Computed values

Crystal, Space group, System, Functional, Remark, Result, measured
Pb2HfTiO6, Fm-3m, -, LDA (VWN), -, computed energy gap 2.38 eV, -
KO4Cl, F-43m, -, HSE06@PBE, -, computed energy gap 7.00 eV, KO4Cl (Pnma): band gap = 6.0 eV (approximate value)
GaAlO3, Cm, +1.5% biaxial strain in the (001) plane, PBEsol, -, maximum first-shell O–neighbour separation r_max 2.069 Å; strain perpendicular to the (001) plane -0.837 %, -
HfY2GeO7, Cm, -, MACE-MPA-0 (machine-learned potential), -, average volume per atom 15.5 A^3/atom, -
TiCrCuS4, Imma, -, PBEsol, -, net spin moment 0.41 μ_B/atom, -
Pb2In3Mn2, Pnma, -, PBE, -, average volume per atom 23.9 A^3/atom, -
sphalerite-type CdTe, -, -, PBE+D3(BJ), -, average volume per atom 34.9 A^3/atom, volume = 34.01 Å³/atom (diffraction)
cubic perovskite KMgF3, Pm-3m, "+3.6% biaxial strain in the (001) plane, other dimensions held", PBE, -, static dielectric constant κ 9.1, "unstrained KMgF3 (Pm-3m): static permittivity = 5.39 (single crystal, infrared reflectivity at room temperature)"
CdCaCl4, -, two-dimensional crystal, PBE+D3(BJ), -, conduction band minimum below the vacuum level 4.12 eV, -
NbTaLi2Se6, P4/m, -, PBEsol, -, heat of formation -0.68 eV per atom, -
Ga2AlAs3, Imm2, -, PBEsol, -, average electron effective mass 0.06 m_e, -
InGa3B2N6, P3m1, -, vdW-DF-C09, -, density of states within about 0.4 eV of the Fermi energy 0.343 states/eV per atom, -
SbAlO3, R3m, -, r2SCAN, doubtful: it includes the strain energy of another functional's geometry, heat of formation -2.30 eV per atom, -
B2 AlCo, Pm-3m, in the CoFe lattice, PBE, without LO-TO splitting, ω_max(Γ) 334 cm^-1, -
CsCl-type AlRu, -, -1.5% isotropic strain within the (001) plane, CHGNet 0.3.0 (machine-learned potential), -, average volume per atom 13.3 A^3/atom, unstrained AlRu (Pm-3m): volume = 13.39 Å³/atom (diffraction)
GeSi9, R3m, -, SevenNet-0 (machine-learned potential), -, shear modulus (VRH average) 45.74 GPa; Hill-averaged Young's modulus 117.5 GPa; C11 156.5 GPa; C12 61.39 GPa; C13 56.34 GPa; C33 156.7 GPa, -
SnZnTa2, Pmmm, +1.6% isotropic strain within the (001) plane, PET-OMAD-S (machine-learned potential), -, lowest ω_opt(Γ) (< 0 if imaginary) -30.44 cm^-1, -
Al2SiO5, C2/c, -, LDA, doubtful: it includes the strain energy of another functional's geometry, relative total energy (Pnma phase taken as zero) 16.14 meV atom⁻¹, -
CuPt-type GaInP2, -, -, CHGNet 0.3.0 (machine-learned potential), -, lowest ω_opt(Γ) (< 0 if imaginary) 48.30 cm^-1, -
PbGeSiO6, P2, -, SevenNet-l3i5 (machine-learned potential), without LO-TO splitting, ω_max(Γ) 1049 cm^-1, -
Sn2S3Se, P3m1, -, rev-vdW-DF2, -, average electron effective mass 0.34 m_e, -
Nb2Zr3HfN6, P3m1, +1% isotropic strain within the (0001) plane, r2SCAN, doubtful, strain energy 3.243 meV atom⁻¹, -
Pt6GeSi2, P-62m, -, PBE, -, density of states within about 0.2 eV of the Fermi energy 0.205 states/eV per atom, -
Sn4ZnMgO10, Amm2, +1% isotropic strain within the (001) plane, rigid-ion Morse (force field), -, strain energy 2.461 meV atom⁻¹; direction-averaged in-plane stress σip (positive for tension) 3.009 GPa, -
LuLi2Cl5, I4/m, -0.75% [110] uniaxial strain, WC, -, average volume per atom 22.5 A^3/atom, -
AlInN2, P3m1, -, LDA, -, lowest ω_opt(Γ) (< 0 if imaginary) 146.7 cm^-1, -
BiNaCs2Cl6, P4/mmm, under 8 GPa, r2SCAN, -, average electron effective mass 0.24 m_e, -
Sn3PbGe4Si4, Cm, +0.5% uniaxial strain along [010], PET-OMat-S (machine-learned potential), -, average volume per atom 26.9 A^3/atom, -
La2SbO2, I4/mmm, -, r2SCAN, -, heat of formation -3.00 eV per atom, -
ReNbS4, -, "two-dimensional crystal, strained +1.6% along both in-plane axes", r2SCAN, -, directional harmonic mean hole mass ⟨1/mh*⟩⁻¹ 1.528 m_e, -
CeBrCl2, Pm, -, PBEsol, -, computed energy gap 0.00 eV, -
beta-quartz SiO2, -, -, WC, -, average volume per atom 13.9 A^3/atom, volume = 13.23 Å³/atom (diffraction)